Computed values

In₂GaAlP₄ (R3m, No. 160) (pressurized to 1 GPa) was studied in r2SCAN, where its a equals 3.999 angstrom, its c lattice constant equals 39.31 angstrom, its density equals 4.119 g/cm3, its nearest-neighbor distance averaged over all atoms equals 2.413 angstrom, its shortest Al–X distance (X in the first shell) equals 2.359 angstrom and its longest center-to-vertex distance in the Al coordination polyhedron equals 2.415 angstrom. ordered Ge₁.₅Si₁.₅N₄ (C2, No. 5) ((010) plane strained biaxially by +2.25%) was studied in PBE, where its longest center-to-vertex distance in the N coordination polyhedron equals 1.908 angstrom and its out-of-plane strain normal to (010) equals -2.343 %. Cu₃CTe (Pmmm, No. 47) was studied in PBE, where its formation energy equals 0.53 eV/atom. Within PBE, tetratin triphosphide (R3̄m, No. 166) (ε_[112̄0] = +0.75%, uniaxial) is found to have an avg. transverse strain εT of -0.224 %. Within PBE, ZrTaC₂ (Pmm2, No. 25) ((010) plane strained biaxially by -0.5%) is found to have a volume per atom of 12.5 Å3/atom. Mo₂SSe₂Te (P3m1, No. 156) (pressurized to 8 GPa) was studied in PET-OMAD-S+D3(BJ) (machine-learned potential), where its volume per atom equals 17.5 Å3/atom. Within LAK, Co₃NiCu₃In (P6̄m2, No. 187) is found to have a net spin moment of 0.75 μB per atom. Within optB88-vdW, Li2NbBiO6 (R3) (+4.5% biaxial strain in the (0001) plane) (remark: doubtful) is found to have a direction-averaged hole mass mh (harmonic mean) of 3.050 m_e. As measured, Ge3N4 (phase not stated) has a formation enthalpy of -68.2 kJ/mol (298 K). Within PBE+D3, Ge3N4 (P31c) (remark: doubtful: it includes the strain energy of another functional's geometry) is found to have a formation energy of -0.10 eV/atom. I2O5 (P21/c) (-3% biaxial strain in the (010) plane) was studied in MACE-MPA-0 (machine-learned potential), where its volume per atom equals 16.1 Å3/atom. LuGa₂AlO₆ (Cm, No. 8) was studied in PBEsol, where its density equals 6.265 g/cm3, its nearest-neighbor distance averaged over all atoms equals 1.872 angstrom, its a equals 10.93 angstrom, its unit cell dimension b equals 3.293 angstrom, its c lattice constant equals 6.763 angstrom and its β (conventional cell) equals 107.8 deg. TiIn (P4/mmm, No. 123) (at the lattice parameters of TiAl) was studied in PET-OMat-S (machine-learned potential) (remark: without LO-TO splitting), where its highest optical phonon frequency at Γ equals 312 1/cm. Within PBEsol, Au₃Sn₂Sb₂ (Cm, No. 8) is found to have a mean radius of the first coordination shell around the gold site of 2.945 angstrom. vanadium digermanide (I4/mmm, No. 139) (pressurized to 3 GPa) was studied in PBE, where its average DOS within approximately ±0.2 eV of the Fermi level equals 0.439 states/eV per atom and its Fermi-surface average of vF equals 4.755 10⁵ m/s. Within MACE-MPA-0 (machine-learned potential), Hf₂ZrO₆ (P3̄m1, No. 164) is found to have a volume per atom of 11.1 Å3/atom. Within LDA, 1T-tantalum(IV) selenide (under biaxial strain of +2% in the (0001) plane, other dimensions fixed) is found to have an average DOS within approximately ±0.2 eV of the Fermi level of 0.528 states/eV per atom, a Fermi-surface average of vF of 5.205 10⁵ m/s, an E_strained − E_unstrained of 8.722 meV atom⁻¹ and a direction-averaged in-plane stress σip (positive for tension) of 3.411 GPa. An atomically thin sheet of stannic sulfide was studied in HSE06, where its calculated min. direct gap equals 2.755 eV. BeZn₃Se₄ (P3m1, No. 156) was studied in PBEsol+D3(BJ), where its calculated bandgap energy equals 1.80 eV. MoTi₂NbN₄ (P2/m, No. 10) was studied in PBEsol, where its density equals 7.269 g/cm3, its nearest-neighbor distance averaged over all atoms equals 2.112 angstrom, its a equals 5.183 angstrom, its unit cell dimension b equals 3.007 angstrom, its c lattice constant equals 5.287 angstrom and its β (conventional cell) equals 109.2 deg. ordered Ga₀.₅In₀.₅Sb (Cm, No. 8) was studied in PET-MAD-S 1.6 (machine-learned potential), where its min. optical phonon freq. at Γ (imag. as negative) equals 38.21 1/cm. Measurements on GeTe (rhombohedral ferroelectric, R3m) at ambient pressure find a highest zone-centre phonon of 127 cm⁻¹ (Raman scattering). Within r2SCAN, α-germanium(II) telluride (pressurized to 1.5 GPa) (remark: without LO-TO splitting) is found to have a highest optical phonon frequency at Γ of 150 1/cm. Within PBE, Na₂SrSnO₄ (P6̄m2, No. 187) (ε_[0001] = +1.6%, uniaxial) is found to have a calculated min. direct gap of 1.155 eV. ordered ZrSi₀.₅Ge₀.₅ (Pmmm, No. 47) was studied in PET-OMat-S (machine-learned potential), where its min. optical phonon freq. at Γ (imag. as negative) equals 93.41 1/cm. When Hf2AlC (P63/mmc) is measured, the density is 9.94 g/cm³ (theoretical density from lattice parameters) and a = 3.276, c = 14.363 Å. Hf2AlC MAX phase (P63/mmc) was studied in r2SCAN, where its density equals 9.970 g/cm3, its nearest-neighbor distance averaged over all atoms equals 2.443 angstrom, its a equals 3.259 angstrom, its c lattice constant equals 14.34 angstrom and its avg. NN distance at the Hf site (3 neighbors) equals 2.256 angstrom.